Task: estimate the PBE result for δ′-NbN (P63/mmc, hexagonal) (remark: doubtful: it includes the strain energy of another functional's geometry).
Answer: formation energy per atom -1.15 eV/atom
In the lab, NbN (phase not stated) shows a formation enthalpy of -56.2 kcal/mol (298 K).

Task: estimate the rigid-ion Morse (force field) result for MgZnSiO4 (Imma) (-2.4% uniaxial strain along [010]).
Answer: cell volume per atom 9.4 Å³ per atom

Task: estimate the PBEsol result for ceria (CeO2) (Fm-3m, cubic) (remark: doubtful: the differences between the cells may be largely numerical noise or rounding).
Answer: low-frequency dielectric constant 28.7
When it is measured, the static permittivity is 26 (bulk).

Task: estimate the r2SCAN result for HgCdSeTe (Pmm2).
Answer: distance from Cd to its farthest first-shell neighbor 2.821 Å

Task: estimate the r2SCAN result for Ag3In3Sn2 (Pmm2, orthorhombic).
Answer: cell volume per atom 23.3 Å³ per atom

Task: estimate the LDA result for matlockite-type BiOI.
Answer: G_VRH 22.49 GPa, E_Hill 56.28 GPa, elastic constant C11 110.9 GPa, elastic constant C12 46.25 GPa and elastic constant C13 18.80 GPa

Task: estimate the LDA result for Mg2AuAg (Fm-3m, cubic) (biaxially strained by +3% in the (111) plane).
Answer: cell volume per atom 17.4 Å³ per atom

Q: What does r2SCAN give for Ge2Si5C5 (Cm, monoclinic) (pressure: 12 GPa) (remark: doubtful: the cells may differ in a second way, such as a distortion that only some of them made, so their differences needn't come from the stated change)?
A: The unit-cell parameter a is 17.63 Å, the lattice constant b is 2.588 Å, the lattice constant c is 6.413 Å, the theoretical density is 3.991 g/cm³, the min. Si–1NN distance is 1.788 Å and the distance from Si to its farthest first-shell neighbor is 2.588 Å.

Q: What does PBE give for antiperovskite Ca3SnO (Pm-3m, cubic)?
A: The cell volume per atom is 22.7 Å³ per atom.
When it is measured, the volume is 22.59 Å³/atom (diffraction).

Q: What does r2SCAN+rVV10 give for Al4TeSe2S (P3m1, trigonal)?
A: The lowest zone-center optical phonon frequency (negative if imaginary) is 20.93 cm-1.

Task: estimate the PBEsol result for Sc4InN5 (R-3m, rhombohedral).
Answer: unit-cell parameter a 3.193 Å, lattice constant c 38.78 Å, theoretical density 5.306 g/cm³ and average nearest-neighbor distance 2.241 Å

Task: estimate the PBEsol result for MgZnSn2O6 (R3, rhombohedral).
Answer: cell volume per atom 11.4 Å³ per atom